Calculated properties

[r2SCAN meta-GGA] InAl2P3 in Imm2, +2.4% biaxial strain in the (001) plane: atomic volume = 23 Å³ per atom
[PET-OMAD-S (machine-learned potential)] scheelite-type CaMoO4: atomic volume = 13 Å³ per atom; vs measured: volume = 12.99 Å³/atom (298 K, diffraction)
[HSE06 hybrid DFT] CoRhSi4 in I422: atomic volume = 13 Å³ per atom
[HSE06 hybrid DFT] Gd2BiO2 in I4/mmm, -1% biaxial strain in the (001) plane: atomic volume = 21 Å³ per atom
[MACE-MPA-0 (machine-learned potential)] Pd7Cd in Fm-3m, -1.2% uniaxial strain along [110]: atomic volume = 16 Å³ per atom
[r2SCAN meta-GGA] Nb2PtAl3 in Cmmm, -1% biaxial strain in the (001) plane: atomic volume = 16 Å³ per atom
[DFT (PBEsol)] GeInF5 in C2/c (remark: doubtful: it relaxed to a cell whose proportions differ from the given one's by over 8%): atomic volume = 16 Å³ per atom
[GAM] HfN2Zn in #166: atomic volume = 12 Å³ per atom
[optB88-vdW] In5N2P2Sb in #160: atomic volume = 24 Å³ per atom
[DFT-LDA] AgNaRb2Se4Ti in #21, 2 GPa: atomic volume = 27 Å³ per atom
[r2SCAN meta-GGA] MgZnZr2 in #123: atomic volume = 20 Å³ per atom
[DFT-LDA] C2Ga2HfSc3 in #156: atomic volume = 16 Å³ per atom